BaMn2Bi2 intermetallic (space group Pnma) | r2SCAN+rVV10 | magnetic moment: 0.00 μB/atom
nickel titanium oxide Ni7Ti2O11 (space group C2/m) | r2SCAN (remark: the magnetic order is undecided) | highest magnetic moment on any atom: 1.58 Bohr magnetons | μ0M: 0.12 T | energy advantage of parallel spin alignment over the best alternative arrangement: -132 meV per magnetic atom
lithium cadmium tin sulfide Li4CdSn2S7 (space group Cc) | HSE06 with spin-orbit coupling | ΔEg (smallest vertical gap minus band gap, HSE06 with SOC): 0.00 eV | HSE06 band gap reduction due to spin-orbit coupling: 0.02 eV
lithium manganese fluoride Li2MnF4 (space group C2/m), element: Li | r2SCAN+U | avg. E_bind of Li in the lattice: 4.74 eV/atom | average open-circuit voltage (OCV) for full lithium removal: 4.74 V | (V_filled − V_empty)/V_empty for Li insertion: 28.7 % | ΔE vs. competing phases (all Li extracted): 43 meV per atom | cathode specific energy vs. Li metal: 1753 Wh/kg
sodium lithium molybdenum sulfide NaLiMo2S4 (space group P-1) | r2SCAN | volume: 16.5 Å³ per atom
strontium zinc oxysulfide (SrZnOS) (space group P6_3mc) | HSE06 | calculated VBM–CBM gap: 3.82 eV
Co5Pt intermetallic (space group P-62m) | r2SCAN | density: 11.73 g/cm³ | formation energy with respect to competing phases: 46 meV per atom | atomization energy per atom: 4.92 eV/atom | density of states at the Fermi level: 0.81 per eV per atom
palladium trichloride (PdCl3) (space group C2), start: r²SCAN | GW (G0W0@r2SCAN) | calculated VBM–CBM gap: 0.78 eV
PbFCl-type gadolinium oxychloride | r2SCAN+rVV10 | highest magnetic moment on any atom: 6.85 Bohr magnetons | μ0M: 0.00 T | energy advantage of parallel spin alignment over the best alternative arrangement: -4 meV per magnetic atom
AgBi2Se3Cl (space group P21/m) | PBE | density: 7.11 g/cm³ | formation energy with respect to competing phases: 21 meV per atom | atomization energy per atom: 2.85 eV/atom
rubidium lanthanum ruthenium oxide RbLaRu2O7 (space group P4/mmm) | r2SCAN | heat of formation: -1.85 eV/atom
lithium lanthanum antimonide Li3LaSb2 (space group P-3m1) | PBE | magnetic moment: 0.00 μB/atom
D019 WCo3 (space group P63/mmc) | r2SCAN | magnetic moment: 0.00 μB/atom
As2K2S6Sn (space group P-3) | HSE06 | calculated VBM–CBM gap: 1.93 eV; vs experimental value: band gap 1.89 eV (powder, diffuse reflectance)
Rb2O2 (space group I41/amd) | HSE06 | calculated Eg (direct): 1.63 eV
lithium strontium calcium fluoride Li2SrCaF6 (space group R3) | HSE06 | volume: 11.8 Å³ per atom
CuAl2-type diiron boride | PBE | magnetic moment: 1.22 μB/atom; vs experimental value: saturation moment per atom 1.27 μB (extrapolated to 0 K)
La2CdBi4 intermetallic (space group I-4m2), no spin | r2SCAN | volume: 32.8 Å³ per atom
strontium titanium oxide Sr3TiO5 (space group P4/mmm), start: r²SCAN | GW (G0W0@r2SCAN) | calculated VBM–CBM gap: 4.28 eV
cesium lithium gallium oxide Cs2Li3GaO4 (space group Ibam) | PBE | volume: 15.4 Å³ per atom
Cu3O4Se4Y4 (space group P-42m) | PBE | density: 5.85 g/cm³ | formation energy with respect to competing phases: 31 meV per atom | atomization energy per atom: 5.44 eV/atom | density of states at the Fermi level: 0.36 per eV per atom
rubidium vanadium bromide Rb2VBr4 (space group I4/mmm) | r2SCAN+U+rVV10 | calculated VBM–CBM gap: 2.78 eV
sodium nickel gallium oxide NaNi3GaO5 (space group P2/m) | r2SCAN | magnetic moment: 0.00 μB/atom
cesium manganese fluoride CsMnF4 (space group P4/mbm) | r2SCAN+U | heat of formation: -2.96 eV/atom
BeNa2O7P2 (space group C2) | HSE06 | heat of formation: -2.44 eV/atom
iron gallium carbide Fe6Ga2C (space group Fm-3m) | r2SCAN | highest magnetic moment on any atom: 2.46 Bohr magnetons | μ0M: 0.00 T | modulus of the electron spin polarization P(EF): 0.0 % | energy advantage of parallel spin alignment over the best alternative arrangement: -9.1 meV per magnetic atom
sodium cobalt sulfide NaCoS2 (space group C2/c) | r2SCAN | heat of formation: -0.69 eV/atom
yttrium cobalt arsenide YCo2As2 (space group I4/mmm) | r2SCAN | heat of formation: -0.71 eV/atom
gadolinium platinum selenide Gd3Pt5Se (space group I4/mmm) | r2SCAN | magnetic moment: 2.37 μB/atom
K2PdI4 (space group P4/mmm) | r2SCAN | density: 3.85 g/cm³ | formation energy with respect to competing phases: 20 meV per atom | atomization energy per atom: 2.63 eV/atom
CNV2 (space group R-3m) | r2SCAN | modulus of rigidity (G): 196 GPa | Young's modulus: 478 GPa
H2MgO4Sn (space group P2_1) | r2SCAN+rVV10 | density: 4.89 g/cm³ | formation energy with respect to competing phases: 17 meV per atom | atomization energy per atom: 4.58 eV/atom